BEEF-vdW gives HfS4Se2Sn2 (P-3m1, No. 164) a volume of 26.4 Å³ per atom.
HSE06 hybrid DFT gives CdZn3TeSSe2 (Amm2) a computed band gap of 0.97 eV.
WC gives LaO8ScV2 (I-4m2, No. 119) an electron effective mass of 1.15 electron masses.
DFT (PBEsol) gives Au9NiPt2 (C2/m, No. 12) (+1.5% equibiaxial strain in (001)) a density of states within about 0.4 eV of the Fermi level of 0.551 states/eV per atom, an energy relative to the unstrained cell of 4.537 meV/atom and a mean in-plane stress, positive in tension of 2.876 GPa.
DFT (PBEsol) gives Cu5InF8 (I-4) (remark: doubtful) a mean distance to the nearest neighbour of 1.901 Å, a lattice constant a of 7.510 Å, a lattice constant c of 6.291 Å and a mean distance from the Cu site to its first shell of neighbours of 2.629 Å.
DFT-LDA gives C2TaZr (Pmmn, No. 59) (lattice fixed to that of TaNbC2) a computed band gap of 0.00 eV.
HSE06 hybrid DFT predicts that Ba2GaNbO6 (Fm-3m) has a lowest optical phonon at the zone centre (negative if imaginary) of 128.5 cm⁻¹.
HSE06 hybrid DFT predicts that InOSr3 (Pm-3m, No. 221) has a density of states within about 0.2 eV of the Fermi level of 0.720 states/eV per atom, an elastic constant C11 of 30.20 GPa, an elastic constant C12 of 46.29 GPa and an elastic constant C44 of 36.77 GPa.
LAK predicts that ScTa2Zn6 (P6/mmm, No. 191) has a density of states within about 0.2 eV of the Fermi level of 0.515 states/eV per atom.
DFT (PBEsol) gives Ni3Si (Fm-3m) a volume of 10.5 Å³ per atom.
When MgSiO3 (R-3) is measured, the highest zone-centre phonon is 802 cm⁻¹ (powder, 293 K, Raman spectroscopy). DFT (PBEsol) predicts that MgSiO3 (C2/m) (remark: without LO-TO splitting) has a highest zone-center phonon of 1025 cm⁻¹.
DFT (PBEsol) gives N2Sc2Zr (R-3m, No. 166) (remark: doubtful) a Drude plasma energy (mean over directions) of 2.652 eV and a Drude plasma energy (along c) of 1.789 eV.
HSE06 hybrid DFT gives La2P4ScZr (P2/m, No. 10) a computed band gap of 0.00 eV.
HSE12 gives PdAuIn2 (P-3m1) (+1.5% biaxial strain in the (0001) plane) a computed band gap of 0.00 eV.
r2SCAN meta-GGA predicts that Y2Zr2O7 (C2/m) has a volume of 16.3 Å³ per atom.
HSE06 hybrid DFT gives Pt5Sn (P-1, No. 2) a volume of 15.9 Å³ per atom.
DD-r²SCANH predicts that CoI3 (R-3, No. 148) (at 6 GPa) has a computed smallest direct gap of 1.387 eV.
DFT (PBEsol) predicts that Ba2MgO6Se (Fm-3m, No. 225) has a volume of 12.5 Å³ per atom.
DFT (PBEsol) gives In3Ga2As2P3 (R3m) a computed band gap of 0.00 eV.
HLE16 predicts that CaCdO2 (R-3m, No. 166) has an electron effective mass of 0.41 electron masses.
r2SCAN meta-GGA predicts that Ge2Si3Sn (I-4m2, No. 119) (-3.6% uniaxial deformation along [001]) has a lattice constant a of 4.062 Å, a lattice constant c of 16.53 Å, a density of 4.241 g/cm³, a mean distance to the nearest neighbour of 2.426 Å, a shortest distance from Sn to its first shell of neighbours of 2.572 Å and a longest distance from Sn to its first shell of neighbours of 2.572 Å.
r²SCAN+D3(BJ)-ATM gives P3Rb (I4/mcm, No. 140) a volume of 32.6 Å³ per atom.
DFT (PBEsol) predicts that Hf2ZnN (R-3m) has a volume of 15.1 Å³ per atom.
HSE06+D3(BJ) gives Mo3HfS7Te (P3m1) an elastic constant C33 of 83.01 GPa, an elastic constant C44 of 19.61 GPa and a Poisson's ratio (Hill average) of 0.250.